[PET-OMat-S (machine-learned potential)] AlYGe (space group P-6m2): volume = 21 Å³/atom; vs experiment: AlYGe (Cmcm): volume 20.31 Å³/atom (diffraction)
[LAK] SiGe (space group P-3m1): volume = 22 Å³/atom